Calculated properties

PdPt$_5$Zn$_6$ [No. 10] by r²SCAN => shear modulus G 71.2 GPa, E 190 GPa, Poisson's ratio σ 0.33, mass per unit volume 14.5 g cm⁻³, bulk modulus B 191 GPa, universal anisotropy factor A$_U$ 0.61
MnSb$_2$Te$_4$ (manganese antimony telluride) [No. 12] by r²SCAN+rVV10 => shear modulus G 13.5 GPa, E 35.0 GPa, Poisson's ratio σ 0.29, mass per unit volume 6.15 g cm⁻³, bulk modulus B 26.7 GPa, universal anisotropy factor A$_U$ 3.1
LaFe6Al6 [Immm] by r²SCAN => shear modulus G 77.3 GPa, E 188 GPa, Poisson's ratio σ 0.22, mass per unit volume 5.50 g cm⁻³, bulk modulus B 111 GPa, universal anisotropy factor A$_U$ 0.50
Zr2Si2TeS [P4mm] by r²SCAN => shear modulus G 60.9 GPa, E 143 GPa, Poisson's ratio σ 0.17, mass per unit volume 5.53 g cm⁻³, bulk modulus B 59.7 GPa, universal anisotropy factor A$_U$ 1.8
Ti$_2$Nb$_2$VB$_6$ [No. 65] by r²SCAN => shear modulus G 214 GPa, E 502 GPa, Poisson's ratio σ 0.17, mass per unit volume 5.95 g cm⁻³, bulk modulus B 255 GPa, universal anisotropy factor A$_U$ 0.08
Co$_3$V$_2$O$_8$ (cobalt orthovanadate) [No. 36] by r²SCAN+U => shear modulus G 59.9 GPa, E 156 GPa, Poisson's ratio σ 0.30, mass per unit volume 4.69 g cm⁻³, bulk modulus B 131 GPa, universal anisotropy factor A$_U$ 0.04 [observed: Co3V2O8 (Cmce): bulk modulus 127 GPa (powder, high-pressure XRD to 9.3 GPa); Co3V2O8 (orthorhombic, Cmce): density 4.7 g/cm³]
LaIr2Si2 [P4/nmm] by r²SCAN => shear modulus G 69.9 GPa, E 185 GPa, Poisson's ratio σ 0.32, mass per unit volume 10.9 g cm⁻³, bulk modulus B 176 GPa, universal anisotropy factor A$_U$ 0.15
BaZn$_6$Si$_2$ [No. 123] by r²SCAN => shear modulus G 37.6 GPa, E 93.0 GPa, Poisson's ratio σ 0.24, mass per unit volume 6.01 g cm⁻³, bulk modulus B 54.7 GPa, universal anisotropy factor A$_U$ 1.8
LaYMn$_4$Si$_4$ [No. 123] by r²SCAN => shear modulus G 68.6 GPa, E 164 GPa, Poisson's ratio σ 0.19, mass per unit volume 5.26 g cm⁻³, bulk modulus B 88.6 GPa, universal anisotropy factor A$_U$ 0.05
YCr6Si6 [Amm2] by r²SCAN => shear modulus G 109 GPa, E 232 GPa, Poisson's ratio σ 0.06, mass per unit volume 5.15 g cm⁻³, bulk modulus B 83.6 GPa, universal anisotropy factor A$_U$ 0.36
NiAs-type PtSn by r²SCAN => shear modulus G 48.1 GPa, E 130 GPa, Poisson's ratio σ 0.35, mass per unit volume 12.8 g cm⁻³, bulk modulus B 145 GPa, universal anisotropy factor A$_U$ 1.5 [observed: density 13.18 g/cm³ (niggliite, nickeline group)]
Li3GaF6 [Pna21] by r²SCAN => shear modulus G 34.6 GPa, E 87.9 GPa, Poisson's ratio σ 0.27, mass per unit volume 3.46 g cm⁻³, bulk modulus B 62.8 GPa, universal anisotropy factor A$_U$ 0.17
Sr$_8$AuBi$_5$ [No. 82] by r²SCAN+rVV10 => shear modulus G 18.1 GPa, E 45.7 GPa, Poisson's ratio σ 0.26, mass per unit volume 6.35 g cm⁻³, bulk modulus B 31.9 GPa, universal anisotropy factor A$_U$ 0.49
CaY$_2$As$_2$ [No. 127] by r²SCAN => shear modulus G 47.1 GPa, E 115 GPa, Poisson's ratio σ 0.23, mass per unit volume 4.98 g cm⁻³, bulk modulus B 69.9 GPa, universal anisotropy factor A$_U$ 0.14
MoRh$_2$Pt$_2$ [No. 12] by r²SCAN => shear modulus G 133 GPa, E 346 GPa, Poisson's ratio σ 0.30, mass per unit volume 15.7 g cm⁻³, bulk modulus B 285 GPa, universal anisotropy factor A$_U$ 0.40
Zn3MnO4 [Pmn21] by r²SCAN+U => shear modulus G 36.3 GPa, E 100 GPa, Poisson's ratio σ 0.38, mass per unit volume 5.35 g cm⁻³, bulk modulus B 142 GPa, universal anisotropy factor A$_U$ 0.06